## Ag2I6PbSn (P4/m, #83)
PBEsol results
E_f: -0.22 eV per atom

## GeIr4Si (P-6m2, #187)
AM05 results
remark: doubtful: it includes the strain energy of another functional's geometry
E_f: -0.18 eV per atom

## AuCsO2 (P6_3/mmc, #194)
MACE-MPA-0 (machine-learned potential) results
E_f: -0.49 eV per atom

## HfO4Ti (P-4m2, #115)
MS2 results
remark: doubtful: it includes the strain energy of another functional's geometry
E_f: -3.35 eV per atom
measured: HfO4Ti (orthorhombic alpha-PbO2 type, disordered, Pbcn): formation enthalpy = -2034 kJ/mol (powder, 298 K, oxide-melt solution calorimetry with tabulated oxide enthalpies)

## O7Sn2Sr3 (Cmcm, #63)
MACE-MPA-0 (machine-learned potential) results
E_f: -2.47 eV per atom

## L21 Cu2InLu
PET-OMat-S (machine-learned potential) results
E_f: -0.32 eV per atom

## Ta3NbC4 (Cmmm)
PET-OMat-S (machine-learned potential) results
E_f: -0.61 eV per atom

## BiKO6Ti2 (Amm2, #38)
SevenNet-0 (machine-learned potential) results
E_f: -2.49 eV per atom

## C2HfSi (P3m1, #156)
LDA results
E_f: -0.07 eV per atom

## Mo2S3Se (Pmm2, #25)
rev-vdW-DF2 results
E_f: -0.94 eV per atom

## Na2O3Ru (C2/m, #12)
PBEsol results
E_f: -1.38 eV per atom

## CMn4NSn2 (P-3m1, #164)
WC results
E_f: -0.11 eV per atom